Simulation summary

1. Ag₂NiSn (space group Pm): SevenNet-0 (machine-learned potential) (remark: without LO-TO splitting) top zone-centre optical mode 200 cm^-1
2. B2 CoFe: MEAM (force field) (remark: without LO-TO splitting) top zone-centre optical mode 287 cm^-1
3. Ru₃Nb₂N₅ (space group R3̄m): PET-OMat-S (machine-learned potential) (remark: without LO-TO splitting) top zone-centre optical mode 520 cm^-1
4. anti-CdCl2-type Cs2O (space group R-3m), -1.5% biaxial strain in the (0001) plane: PET-MAD-S 1.6 (machine-learned potential) (remark: doubtful: it relaxed to a cell whose proportions differ from the given one's by over 8%; without LO-TO splitting) top zone-centre optical mode 275 cm^-1
5. Bi₃AlN₄ (space group P4̄3m): PET-MAD-S 1.6 (machine-learned potential) (remark: without LO-TO splitting) top zone-centre optical mode 586 cm^-1
6. ordered Mg₀.₅Zn₀.₅Se (space group P4̄m2), +1% isotropic strain within the (100) plane: DFT (PBE) (remark: without LO-TO splitting) top zone-centre optical mode 290 cm^-1
7. rocksalt ZrN, -3% isotropic strain within the (001) plane: PET-MAD-S 1.6 (machine-learned potential) (remark: without LO-TO splitting) top zone-centre optical mode 553 cm^-1
8. Cd2AsCl (space group P3m1), -1.2% biaxial strain in the (0001) plane: PET-OMAD-S+D3(BJ) (machine-learned potential) (remark: without LO-TO splitting) top zone-centre optical mode 239 cm^-1
9. ordered In₀.₅Ga₀.₅N (space group P4̄m2), ε_[001] = +4.5%, uniaxial: GFN1-xTB (tight binding) (remark: without LO-TO splitting) top zone-centre optical mode 435 cm^-1
10. Ca₂SnO₄ (space group Pbam): DFT (PBE) (remark: without LO-TO splitting) top zone-centre optical mode 582 cm^-1
11. SnGeSiN₄ (space group Pm): PET-OMAD-S (machine-learned potential) (remark: without LO-TO splitting) top zone-centre optical mode 958 cm^-1
12. defect chalcopyrite ZnGa2Se4 (space group I-4), +3% biaxial strain in the (001) plane, other dimensions held: DFT (PBE) (remark: without LO-TO splitting) top zone-centre optical mode 228 cm^-1 [experiment: unstrained ZnGa2Se4 (I-4): highest zone-centre phonon 259 cm⁻¹ (room-temperature Raman)]
13. B2 LaAg: optB88-vdW (remark: without LO-TO splitting) top zone-centre optical mode 98 cm^-1
14. 2H-SiC (space group P6₃mc): PBE+D3(BJ) (remark: without LO-TO splitting) top zone-centre optical mode 843 cm^-1 [experiment: SiC (3C (zinc blende), F-43m): highest zone-centre phonon 797.5 cm⁻¹ (292 K, FTIR reflectance)]
15. ZnTe (space group P6₄22), (0001) plane strained biaxially by +2.25%, remaining dimensions unchanged: DFT (PBEsol) (remark: without LO-TO splitting) top zone-centre optical mode 186 cm^-1 [experiment: unstrained ZnTe (zinc blende, F-43m): highest zone-centre phonon 177 cm⁻¹ (single crystal, 300 K, off-resonance Raman)]
16. Co₂ZnAs (space group Fm3̄m): MACE-MPA-0 (machine-learned potential) (remark: without LO-TO splitting) top zone-centre optical mode 208 cm^-1